Crystal; Symmetry; Case; Functional; Remark; Result; measured
NbTa2CN2; No. 6; on the lattice of Ta2VCN2; r2SCAN meta-GGA; -; density of states within about 0.2 eV of the Fermi level 0.208 states/eV per atom; -
GeSiC2; No. 156; +2.4% biaxial strain in the (11-20) plane; GGA-PBEsol; -; volume 11.6 Å³ per atom; -
SrTe2; No. 205; -; PET-OMat-S+D3(BJ) (machine-learned potential); -; "longitudinal speed of sound in a polycrystal 2.573 km/s; transverse speed of sound in a polycrystal 0.940 km/s; elastic Debye temperature 93.13 K"; -
Zr2LaNaO6; No. 121; -; GGA-PBE; -; hole mass (harmonic mean over directions) 1.221 m_e; -
CdCePd; P-62m; on the lattice of MgCePd; GGA-PBEsol; -; "mean distance to the nearest neighbour 2.869 Å; mean distance from the Cd site to its 12 nearest neighbours 3.135 Å"; -
CoRe2Si; No. 216; -; PET-OMat-S (machine-learned potential); -; volume 13.5 Å³ per atom; -
Rh3GdB; No. 221; -; GGA-PBEsol; -; volume 14.4 Å³ per atom; volume 14.64 Å³/atom (diffraction)
BaK2Si4; No. 46; +0.75% biaxial strain in the (001) plane; GGA-PBE; -; "longest distance from Si to its first shell of neighbours 2.467 Å; strain normal to the (001) plane -0.653 %"; -
FeCa3N3; No. 176; +0.5% biaxial strain in the (0001) plane; SevenNet-0 (machine-learned potential); -; volume 16.1 Å³ per atom; -
TiNb2Sr3O9; No. 164; +0.75% uniaxial strain along [0001]; GGA-PBEsol; -; mean transverse strain -0.234 %; -
AsPSe3; C2/m; -; optB88-vdW; -; volume 24.1 Å³ per atom; -
YSc2N3; C2/m; -0.5% biaxial strain in the (100) plane; GGA-PBE; doubtful: the gap is so narrow that the bands may be crossed or inverted; calculated band gap 0.02 eV; -
AlGa3As4; No. 8; -4.5% biaxial strain in the (010) plane; HSE06@PBE; -; calculated smallest direct gap 1.006 eV; Ga0.75Al0.25As (alloy, F-43m): band gap 1.81 eV (film, 300 K, direct, reflectivity)
TaSF2; No. 123; -; GGA-PBEsol; -; volume 19.1 Å³ per atom; -
NiHfGeSi; No. 6; +2.4% biaxial strain in the (001) plane; GGA-PBE; doubtful; energy relative to the unstrained cell 7.784 meV/atom; -
MgCd2Se2Te; P3m1; -; PET-OMAD-S (machine-learned potential); -; volume 29.6 Å³ per atom; -
GaAl3As4; Cm; +4.5% shear strain between [001] and [010]; GLLB-SC; -; calculated band gap 1.63 eV; unstrained Ga0.25Al0.75As (alloy, F-43m): band gap 2.0 eV (300 K, indirect, Schottky barrier photoresponse)
ScSbSeTe2; -; 2D sheet, +1% uniaxial strain along a shortest lattice vector, other dimensions held; HSE06 hybrid DFT; doubtful; electron affinity 5.01 eV; -
ZrHfN2F2; No. 115; +3% uniaxial strain along [110]; GGA-PBEsol; without LO-TO splitting; top optical phonon 647 cm⁻¹; -
ReMo3S8; No. 187; -3.6% biaxial strain in the (0001) plane; r2SCAN+D3(BJ); -; "density of states within about 0.4 eV of the Fermi level 0.208 states/eV per atom; energy relative to the unstrained cell 31.74 meV/atom; mean in-plane stress, positive in tension -8.670 GPa"; -
SnTiBa2O6; No. 123; -3% biaxial strain in the (110) plane; GGA-PBEsol; -; mean in-plane stress, positive in tension -11.51 GPa; -
antiperovskite PbSr3O; -; -; PBE+D3(BJ); -; "shear modulus (Hill average) 36.38 GPa; Young's modulus (Hill average) 85.01 GPa; elastic constant C11 85.98 GPa; elastic constant C12 21.10 GPa; elastic constant C44 39.27 GPa; Poisson's ratio (Hill average) 0.168"; -
CdCaAsBr; No. 25; -; DFT-LDA; -; mean electron mass 0.24 electron masses; -
SnSe2; -; 2D sheet, -1.2% biaxial strain in its plane; HSE06@PBE; -; ionization potential 6.39 eV; -
SrBaHfZrO6; P4/mmm; -; MACE-MPA-0 (machine-learned potential); -; volume 14.8 Å³ per atom; -
HfSrCO; No. 160; -2.4% biaxial strain in the (0001) plane, other dimensions held; GGA-PBE; -; calculated smallest direct gap 0.724 eV; -
AlGa3Sb4; No. 160; -; DFT-LDA; -; volume 28.1 Å³ per atom; -
LuLaO3; No. 11; -; HSE06@PBE; -; calculated smallest direct gap 6.066 eV; LuLaO3 (Pnma): optical gap 5.6 eV (at an unstated temperature, on a single crystal)
ZnO; No. 123; -3% biaxial strain in the (001) plane; rev-vdW-DF2; doubtful; "lattice constant c 3.549 Å; strain normal to the (001) plane -0.589 %"; -
PbTiO2Te; P4/mmm; -; SevenNet-l3i5 (machine-learned potential); -; bulk modulus 95 GPa; -
γ-Ag3SI; -; -; GGA-PBE; -; "elastic constant C13 31.53 GPa; elastic constant C33 50.27 GPa; elastic constant C44 7.66 GPa; Poisson's ratio (Hill average) 0.390; longitudinal speed of sound in a polycrystal 2.862 km/s; transverse speed of sound in a polycrystal 1.218 km/s"; -
CuLuO2; No. 166; at 1.5 GPa; r2SCAN meta-GGA; -; mean electron mass 0.67 electron masses; -